First-principles data

According to DFT-PBEsol, halite-type AlN with indium replacing 41.7% of the host cations (unstressed, disorder represented by a single Al28In20N48 quasirandom cell) (remark: not checked against measurements) has a lattice constant a of 4.347 Å. According to DFT (LDA), zb-Al0.75Sc0.25N:Gd with Gd on 2.08% of cation sites (unstressed, disorder represented by a single Al35Sc12GdN48 quasirandom cell) (remark: not checked against measurements) has a lattice constant a of 4.476 Å. At the DFT (LDA) level, Ge-alloyed polar Pca2₁ Hf0.5Zr0.5O2 with Ge on 6.25% of cation sites ((001)-oriented film at -3% biaxial strain, single Hf15Zr15Ge2O64 special quasirandom structure) (remark: not checked against measurements) shows a lattice constant a of 5.058 Å, a cell length b of 4.827 Å and a cell length c of 5.119 Å. According to DFT-r2SCAN, wurtzite AlN doped with In (25% of all cation sites), with the dopants filling adjacent c-planes in sequence (unstrained Al36In12N48 supercell) (remark: not checked against measurements) has a lattice constant a of 3.204 Å and a cell length c of 5.233 Å. At the DFT (LDA) level, wurtzite ZnO with Be on 25% of the cation sites (stress-free, one quasi-random Zn36Be12O48 cell) (remark: not checked against measurements) shows a lattice constant a of 3.054 Å and a cell length c of 4.937 Å. According to DFT (LDA), wurtzite-structure AlN containing 25 at.% beryllium and 25 at.% titanium relative to total cations (unstressed, disorder represented by a single Al24Be12Ti12N48 quasirandom cell) (remark: not checked against measurements) has a lattice constant a of 3.107 Å and a cell length c of 4.687 Å. According to DFT-r2SCAN, Sc-substituted polar orthorhombic Hf0.5Zr0.5O2 with Sc on 12.5% of cation sites and 3.12% of the O sites vacant to compensate it ((001)-oriented film at -2% biaxial strain, single Hf14Zr14Sc4O62 special quasirandom structure) (remark: not checked against measurements; the polar phase is strongly distorted) has a lattice constant a of 5.130 Å, a cell length b of 4.953 Å and a cell length c of 5.155 Å. At the DFT-r2SCAN level, wurtzite-structure AlN containing 12.5 at.% lithium and 25 at.% silicon relative to total cations (unstressed, disorder represented by a single Al30Si12Li6N48 quasirandom cell) (remark: not checked against measurements) shows a lattice constant a of 3.077 Å and a cell length c of 4.932 Å. At the DFT-r2SCAN level, zb-Ga0.75Sc0.25N:Y with Y on 12.5% of cation sites (unstressed, disorder represented by a single Ga30Sc12Y6N48 quasirandom cell) (remark: not checked against measurements) shows a lattice constant a of 4.686 Å. At the r²SCAN+rVV10 level, Al-substituted polar orthorhombic HfO2 with Al on 12.5% of cation sites and 3.12% of the O sites vacant to compensate it ((111)-oriented film at -2% biaxial strain, single Hf28Al4O62 special quasirandom structure) (remark: not checked against measurements; a more distorted form of the stress-free polar phase is lower) shows a lattice constant a of 5.194 Å, a cell length b of 4.936 Å and a cell length c of 4.985 Å. At the DFT-r2SCAN level, wurtzite-type Al0.67Sc0.33N with gallium substituted on 16.7% of the cation sites ((0001)-oriented film at +3% biaxial strain, single Al24Sc16Ga8N48 special quasirandom structure) (remark: not checked against measurements) shows a lattice constant a of 3.371 Å and a cell length c of 4.871 Å. According to DFT (LDA), Ti-site-substituted CaTiO3 in the perovskite structure (6 Zr per 8 f.u.) (space group P21, single quasi-random configuration, relaxed stress-free cell, referred to pseudocubic axes a ≤ b ≤ c) (remark: not checked against measurements) has an a of 3.909 Å, a unit-cell dimension b of 3.909 Å, a unit-cell dimension c of 3.922 Å, a formula-unit volume of 59.89 Å³, an average bond angle at anions shared by neighboring octahedra of 145.7 degrees and a maximum deviation from 90° of the angles between lattice vectors of 2.0 degrees. According to DFT-PBEsol, wurtzite-structure AlN containing 16.7 at.% calcium and 16.7 at.% titanium relative to total cations ((0001)-oriented film at +1% biaxial strain, single Al32Ca8Ti8N48 special quasirandom structure) (remark: not checked against measurements) has a lattice constant a of 3.287 Å and a cell length c of 5.037 Å. According to r²SCAN+rVV10, Ruddlesden-Popper Sr2TiO4 with 2 La for Sr and 2 Al for Ti in 4 formula units (lowest arrangement found, stress-free, space group Pmma, the ideal Ruddlesden-Popper cell's axes a ≤ b) (remark: not checked against measurements) has an a of 3.794 Å, a unit-cell dimension b of 3.794 Å, a unit-cell dimension c of 12.650 Å, a formula-unit volume of 91.07 Å³, an average bond angle at anions shared by neighboring octahedra of 172.6 degrees and a maximum deviation from 90° of the angles between lattice vectors of 0.1 degrees. According to DFT-r2SCAN, AlN, layered hexagonal, buckling suppressed by constraint, In dopant on 33.3% of cation sites (film constrained in plane to the (0001) net of the wurtzite phase, equibiaxial strain 0%, alloy modeled by one Al32In16N48 SQS) (remark: not checked against measurements) has a lattice constant a of 3.247 Å and a cell length c of 4.980 Å. According to DFT (LDA), a (111) superlattice of rock-salt MgO and BeO (3 and 1 cation planes in turn, stress-free, space group C2/m, pseudocubic axes a ≤ b ≤ c) (remark: not checked against measurements; the rock-salt cell is probably only metastable) has an a of 3.895 Å, a unit-cell dimension b of 4.249 Å, a unit-cell dimension c of 4.249 Å, a formula-unit volume of 17.56 Å³ and a maximum deviation from 90° of the angles between lattice vectors of 1.6 degrees. According to RPBE, rock-salt NbC (Fm-3m) has an a of 4.5039 Å. In the lab, it shows a = 4.47 Å (rock salt cubic, powder, X-ray diffraction). According to DFT (LDA), GaN, layered hexagonal, buckling suppressed by constraint, Er dopant on 50% of cation sites (unstressed, disorder represented by a single Ga24Er24N48 quasirandom cell) (remark: not checked against measurements) has a lattice constant a of 3.615 Å and a cell length c of 4.710 Å. At the DFT (LDA) level, polar orthorhombic (space group No. 29) Hf0.5Zr0.5O2 co-substituted with La (12.5% of cation sites) and Ce (6.25% of cation sites) plus compensating O-site vacancies (3.12% of O sites) (unstressed, disorder represented by a single Hf13Zr13La4Ce2O62 quasirandom cell) (remark: not checked against measurements; the polar phase is strongly distorted) shows a lattice constant a of 5.215 Å, a cell length b of 5.121 Å and a cell length c of 5.123 Å. According to DFT (LDA), wurtzite-structure Al0.67Sc0.33N containing 8.33 at.% zinc and 8.33 at.% silicon relative to total cations (unstressed, disorder represented by a single Al24Sc16Si4Zn4N48 quasirandom cell) (remark: not checked against measurements) has a lattice constant a of 3.236 Å and a cell length c of 4.948 Å. At the DFT-PBEsol level, rutile TiO2 with 1 Zr for Ti in 8 formula units ((110) film clamped to the lattice of MoO2, space group Cm, the ideal rutile cell's axes a ≤ b) (remark: not checked against measurements; for one orientation of the dopants) shows an a of 4.785 Å, a unit-cell dimension b of 4.785 Å, a unit-cell dimension c of 2.773 Å, a formula-unit volume of 31.72 Å³ and a maximum deviation from 90° of the angles between lattice vectors of 2.3 degrees. At the DFT-PBEsol level, AlN, layered hexagonal, buckling suppressed by constraint, Gd dopant on 33.3% of cation sites (film constrained in plane to the (0001) net of the wurtzite phase, equibiaxial strain +1%, alloy modeled by one Al32Gd16N48 SQS) (remark: not checked against measurements) shows a lattice constant a of 3.388 Å and a cell length c of 4.903 Å. According to DFT-PBEsol, SrZrO3 crystallized in a perovskite lattice (epitaxial (111) film, +2% in-plane biaxial strain, P21/c symmetry, axes apc ≤ bpc ≤ cpc) (remark: not checked against measurements) has an a of 4.119 Å, a unit-cell dimension b of 4.119 Å, a unit-cell dimension c of 4.128 Å, a formula-unit volume of 69.97 Å³, an average bond angle at anions shared by neighboring octahedra of 155.7 degrees and a maximum deviation from 90° of the angles between lattice vectors of 1.5 degrees. At the r²SCAN+rVV10 level, Ti-alloyed polar Pca2₁ ZrO2 with Ti on 12.5% of cation sites ((111)-oriented film at -2% biaxial strain, single Zr28Ti4O64 special quasirandom structure) (remark: not checked against measurements) shows a lattice constant a of 5.203 Å, a cell length b of 4.980 Å and a cell length c of 5.018 Å. At the DFT-PBEsol level, the Ruddlesden-Popper phase Ca3Zr2O7 ((001) film at 0% biaxial strain, space group Cmc21, the ideal Ruddlesden-Popper cell's axes a ≤ b) (remark: not checked against measurements) shows an a of 4.023 Å, a unit-cell dimension b of 4.023 Å, a unit-cell dimension c of 19.708 Å, a formula-unit volume of 159.45 Å³ and an average bond angle at anions shared by neighboring octahedra of 146.0 degrees. At the DFT-r2SCAN level, the rock-salt phase of Al0.67Sc0.33N containing 6.25 at.% Be (cation basis) with a compensating N-site vacancy fraction of 2.08% (unstressed, disorder represented by a single Al29Sc16Be3N47 quasirandom cell) (remark: not checked against measurements) shows a lattice constant a of 4.222 Å. According to RPBE, YPd intermetallic (Cmcm, no. 63) has an a of 3.7807 Å, a unit cell dimension b of 10.6642 Å and a cell length c of 4.6264 Å. According to DFT-r2SCAN, GaN, layered hexagonal, buckling suppressed by constraint, Yb dopant on 16.7% of cation sites (unstressed, disorder represented by a single Ga40Yb8N48 quasirandom cell) (remark: not checked against measurements) has a lattice constant a of 3.411 Å and a cell length c of 4.737 Å. At the r²SCAN+rVV10 level, germanium-doped wurtzite Al0.67Sc0.33N (6.25% of the cation sites) with 2.08% compensating cation vacancies (unstressed, disorder represented by a single Al28Sc16Ge3N48 quasirandom cell) (remark: not checked against measurements) shows a lattice constant a of 3.268 Å and a cell length c of 5.001 Å. At the DFT (LDA) level, layered hexagonal (held flat) AlN with compensating vacancies on 4.17% of the cation sites and compensating vacancies on 4.17% of the N sites (stress-free, Al46N46 cell) shows a lattice constant a of 3.284 Å and a cell length c of 4.108 Å. At the DFT (LDA) level, anatase-phase TiO2 with 1 Ti replaced by La and 1 O replaced by F in a cell of 16 formula units (lowest-energy config. found, stress = 0, SG Pm, ideal anatase axes a ≤ b) (remark: not checked against measurements) shows an a of 3.750 Å, a unit-cell dimension b of 3.752 Å, a unit-cell dimension c of 9.917 Å, a formula-unit volume of 34.89 Å³ and a maximum deviation from 90° of the angles between lattice vectors of 0.2 degrees. At the DFT-PBEsol level, polar orthorhombic ZrO2 (space group Pca2₁) ((101) thin film under 0% biaxial strain) (remark: not checked against measurements) shows a lattice constant a of 5.256 Å, a cell length b of 5.051 Å and a cell length c of 5.070 Å.